First-principles data

Q: What does rSCAN give for cubic Cd3GeTe4 (Pm-3m, cubic)?
A: The atomic volume is 27.9 Å³ per atom.

Task: estimate the DFT (LDA) result for hexagonal SrAuAs (P-6m2, hexagonal).
Answer: atomic volume 23.5 Å³ per atom

Q: What does PET-OMat-S (machine-learned potential) give for MgBe3Se4 (P-43m) (-3% biaxial strain in the (001) plane)?
A: The atomic volume is 19.0 Å³ per atom.

Task: estimate the rev-vdW-DF2 result for monoclinic TaCoS2 (P2_1/c, monoclinic) (at 6 GPa).
Answer: atomic volume 15.7 Å³ per atom

Task: estimate the PET-OMAD-S (machine-learned potential) result for orthorhombic VW2Si6 (Immm, orthorhombic) (at 16 GPa).
Answer: atomic volume 12.2 Å³ per atom

Task: estimate the HISS result for orthorhombic Y3Li4Ge4 (Immm, orthorhombic).
Answer: atomic volume 18.6 Å³ per atom

Q: What does DFT (LDA) give for orthorhombic C13H6F3I2N (P2_12_12_1, orthorhombic) (at 6 GPa)?
A: The atomic volume is 10.3 Å³ per atom.
When C13H6F3I2N (P212121) at ambient pressure is measured, the volume is 13.91 Å³/atom (120 K, diffraction).

Task: estimate the DFT (r2SCAN) result for cubic IrSbTe (P2_13, cubic).
Answer: atomic volume 22.3 Å³ per atom